crystal & symmetry & case & functional & result & experiment \\
\hline
Zr4HfSiN2 & P-6m2 & +2.4% biaxial strain in the (0001) plane & DFT (r2SCAN) & lattice parameter along the a axis 3.328 Å; lattice parameter c 14.34 Å; mass per unit volume 7.239 g/cc; average distance from each atom to its closest neighbor 2.478 Å; shortest bond length from N to its first coordination sphere 2.294 Å; distance from N to its farthest first-shell neighbor 2.308 Å & - \\
MnIr4CuGa2 & P4/mmm & - & DFT (r2SCAN) & lattice parameter along the a axis 4.259 Å; lattice parameter c 5.995 Å; mass per unit volume 15.68 g/cc; average distance from each atom to its closest neighbor 2.599 Å & - \\
Pb4Sn4Se2Te3S3 & Pm & - & DFT-PBEsol & lattice parameter along the a axis 7.506 Å; lattice parameter b 4.295 Å; lattice parameter c 14.58 Å; mass per unit volume 6.948 g/cc; average distance from each atom to its closest neighbor 2.866 Å; interaxial angle β in the conventional cell 99.39 deg & - \\
La3IrNi2Pb3 & P-62m & - & DFT (r2SCAN) & lattice parameter along the a axis 7.617 Å; lattice parameter c 4.220 Å; mass per unit volume 10.55 g/cc; average distance from each atom to its closest neighbor 2.951 Å; shortest bond length from Ir to its first coordination sphere 2.887 Å; distance from Ir to its farthest first-shell neighbor 3.114 Å & - \\
triclinic C₃H₆N₈ & P-1 & +1% (001) biaxial strain & r2SCAN+D3(BJ) & lattice parameter along the a axis 6.194 Å; lattice parameter b 7.062 Å; lattice parameter c 7.833 Å; mass per unit volume 1.780 g/cc; average distance from each atom to its closest neighbor 1.165 Å; shortest bond length from C to its first coordination sphere 1.306 Å & - \\
cubic Zr₆CuSn & Pm-3 & - & DFT (r2SCAN) & lattice parameter along the a axis 5.537 Å; mass per unit volume 7.136 g/cc; average distance from each atom to its closest neighbor 2.800 Å; shortest bond length from Sn to its first coordination sphere 3.111 Å; distance from Sn to its farthest first-shell neighbor 3.111 Å & - \\
monoclinic ordered Mo₀.₅W₀.₅Pt₂ & C2/m & -1.6% (100) biaxial strain & DFT (r2SCAN) & lattice parameter along the a axis 4.870 Å; lattice parameter b 8.180 Å; lattice parameter c 4.753 Å; mass per unit volume 19.74 g/cc; average distance from each atom to its closest neighbor 2.697 Å; shortest bond length from Pt to its first coordination sphere 2.678 Å & - \\
tetragonal YPb₂TaO₆ & I4/m & at 6 gigapascals & hybrid DFT (HSE06) & lattice parameter along the a axis 5.742 Å; lattice parameter c 8.359 Å; mass per unit volume 9.402 g/cc; average distance from each atom to its closest neighbor 2.121 Å; average nearest-neighbor distance at the 6-coordinate Y site 2.206 Å & - \\
triclinic C₆Al₂Cl₁₀N₂S₄ & P-1 & at 0.5 gigapascals & r2SCAN+D3(BJ) & lattice parameter along the a axis 6.883 Å; lattice parameter b 7.088 Å; lattice parameter c 11.35 Å; mass per unit volume 2.089 g/cc; average distance from each atom to its closest neighbor 1.761 Å; shortest bond length from N to its first coordination sphere 1.339 Å & C6Al2Cl10N2S4 (P-1): a = 7.202, b = 7.229, c = 11.284 Å (293 K, X-ray diffraction, on the paper's own axes) \\
trigonal In₇GaSe₅S₃ & P3m1 & at 1.5 gigapascals & HSE06+D3 & lattice parameter along the a axis 3.890 Å; lattice parameter c 32.63 Å; mass per unit volume 5.300 g/cc; average distance from each atom to its closest neighbor 2.557 Å; shortest bond length from Se to its first coordination sphere 2.601 Å; distance from Se to its farthest first-shell neighbor 2.603 Å & - \\
rhombohedral Ir₂CuAl₄ & R-3m & +1% (0001) biaxial strain & DFT (r2SCAN) & lattice parameter along the a axis 4.254 Å; lattice parameter c 19.83 Å; mass per unit volume 8.911 g/cc; average distance from each atom to its closest neighbor 2.509 Å; shortest bond length from Ir to its first coordination sphere 2.496 Å; distance from Ir to its farthest first-shell neighbor 2.895 Å & - \\
delafossite PdCoO₂ & R-3m & - & DFT (r2SCAN) & lattice parameter along the a axis 2.825 Å; lattice parameter c 17.75 Å; mass per unit volume 8.009 g/cc; average distance from each atom to its closest neighbor 1.919 Å; shortest bond length from Co to its first coordination sphere 1.892 Å; distance from Co to its farthest first-shell neighbor 1.892 Å & a = 2.83, c = 17.745 Å (3R delafossite, powder X-ray diffraction) \\
orthorhombic Cd₆MgZnS₆Se₂ & Fmm2 & - & DFT (r2SCAN) & lattice parameter along the a axis 8.277 Å; lattice parameter b 8.278 Å; lattice parameter c 23.42 Å; mass per unit volume 4.614 g/cc; average distance from each atom to its closest neighbor 2.497 Å; shortest bond length from Zn to its first coordination sphere 2.367 Å & - \\
zircon-type ScVO4 & I41/amd & +3% biaxial strain in the (110) plane & hybrid DFT (HSE06) & lattice parameter along the a axis 6.777 Å; lattice parameter c 6.293 Å; mass per unit volume 3.682 g/cc; average distance from each atom to its closest neighbor 1.776 Å; shortest bond length from O to its first coordination sphere 1.703 Å; distance from O to its farthest first-shell neighbor 1.703 Å & unstrained ScVO4 (I41/amd): a = 6.788, c = 6.139 Å (296 K, diffraction), density = 3600 kg/m³ \\
tetragonal Na₄UO₅ & I4/m & - & DFT (r2SCAN) & lattice parameter along the a axis 7.488 Å; lattice parameter c 4.633 Å; mass per unit volume 5.241 g/cc; average distance from each atom to its closest neighbor 2.175 Å; shortest bond length from O to its first coordination sphere 2.022 Å; distance from O to its farthest first-shell neighbor 2.391 Å & a = 7.557, c = 4.641 Å \\
tetragonal Fe₂NiPt & P4/mmm & - & DFT-PBEsol & lattice parameter along the a axis 3.633 Å; lattice parameter c 3.679 Å; mass per unit volume 12.50 g/cc; average distance from each atom to its closest neighbor 2.569 Å & - \\